Simulation summary

When orthorhombic TaV3Pt8Ni4 (I222) is calculated with PBEsol+DMFT, the calculated band gap is 0.00 eV.
When tetragonal Nb4Mo3Cr (P4/mmm) is calculated with SG4, the density of states within about 0.4 eV of the Fermi level is 0.822 states/eV per atom.
We ran HSE06 hybrid DFT on Cr substituting for W in Ti3W3Al2 (R32) (1 in 12) and found that its density of states within about 0.4 eV of the Fermi level is 0.649 states/eV per atom.
When tetragonal Ni6CuAgAl4 (I4/mmm) is calculated with TM, the formation energy is -0.39 eV per atom.
We ran DFT-LDA on a (001) slab of tetragonal VMo2 (I4/mmm) (d_slab = 18.4 Å) and found that its work function is 4.40 eV.
When a (100) slab of tetragonal CaRuCoSi2 (I-4m2) (d_slab = 10.0 Å) is calculated with HSEsol, the work function is 4.22 eV.
When the (111) surface of Pt3O4 (Pm-3n) (4.8 Å film) is calculated with r2SCAN meta-GGA, the surface energy is 1.87 J/m².
When a (100) slab of orthorhombic YBO2Se (Cmc2_1) (d_slab = 8.4 Å) is calculated with DFT (PBEsol), the surface energy is 0.45 J/m².
When orthorhombic In4PAs3 (Pmn2_1) is calculated with PET-MAD-S 1.6 (machine-learned potential) (remark: without LO-TO splitting), the highest zone-center phonon frequency is 316 cm⁻¹.
We ran HSE06 hybrid DFT on a (101) slab of tetragonal LaTaO4 (lanthanum orthotantalate) (I4_1/a) (d_slab = 4.9 Å) and found that its ionization potential is 7.81 eV.
When tetragonal HfMn2Al4 (I4/mmm) is calculated with DFT (PBEsol), the net magnetic moment is 0.59 μB per atom.
We ran HSE06 hybrid DFT on Sc2SbSe (Pnma) and found that its calculated band gap is 0.00 eV.
We ran r2SCAN meta-GGA on Mn substituting for Fe in FeZn6 (Fm-3m) (1 in 4) (remark: doubtful: it includes the strain energy of another functional's geometry) and found that its substitution energy is 0.00 eV.
When Ru3IrNiAl5 (P4mm) is calculated with DFT (PBEsol), the lattice constant a is 2.973 Å and the lattice constant c is 14.64 Å.
When a vanadium-on-Hf substitution in hexagonal HfTaB4 (P6/mmm) (1/4 substitution) is calculated with r2SCAN meta-GGA (remark: doubtful), the substitution energy is 1.24 eV.
We ran r2SCAN meta-GGA on the (100) surface of Rh3In (Pmmn) (4.5 Å film) and found that its work function is 4.71 eV.
When a P-on-Cu substitution (P_{Cu}) in chalcopyrite copper gallium ditelluride (I-42d) (1/8 substitution) is calculated with HISS, the calculated widest gap near the Fermi level is 0.971 eV and the calculated gap between filled and empty levels is 0.971 eV. Experiment gives undoped CuGaTe2 (I-42d) a band gap of 1.24 eV (at about 300 K).
We ran HSE06 hybrid DFT on neutral antisite Sc on the Ga sublattice (Sc_{Ga}) in tetragonal Sc2CuGa2 (P4/mbm) (30-atom simulation cell) and found that its density of states within about 0.4 eV of the Fermi level is 0.450 states/eV per atom.
When Se substituting for S (next to 3 Hg and 1 Zn) in HgZn3S3Te (P3m1) (1 in 12) is calculated with HISS, the calculated widest gap near the Fermi level is 1.134 eV and the calculated gap between filled and empty levels is 1.134 eV.
We ran r2SCAN meta-GGA on a neutral Ti monovacancy (V_{Ti}) (14-fold site) in tetragonal Ti5GaSi2 (I4/mcm) (32-atom simulation cell) and found that its mean outward shift of the defect site's first shell of neighbours is -0.006 Å and its largest shift of a host atom is 0.109 Å.
We ran r2SCAN+rVV10 on As substituting for O (2-fold site) in CuSiO3 (Pmma) (1 in 24) (remark: not the ground state) and found that its substitution energy is 6.08 eV.
When a (001) slab of A15 elemental iron (d_slab = 9.4 Å) is calculated with HSE06 hybrid DFT, the calculated band gap is 0.00 eV. In the lab, bulk Fe (phase not stated) shows a band gap of 0 eV (a metal, no gap).
When a W-on-Al substitution (W_{Al}) (4-fold site) in θ-aluminium oxide (C2/m) (1/12 substitution) is calculated with HSE06 hybrid DFT, the calculated widest gap near the Fermi level is 2.480 eV, the calculated gap between filled and empty levels is 2.341 eV and the net spin moment of the cell is 3 μB. Experimentally, undoped Al2O3 (θ, C2/m) has a band gap of 7.4 eV.
When tetragonal Ni2Si (dinickel silicide) (I4/mmm) is calculated with HSEsol, the density of states within about 0.4 eV of the Fermi level is 0.393 states/eV per atom.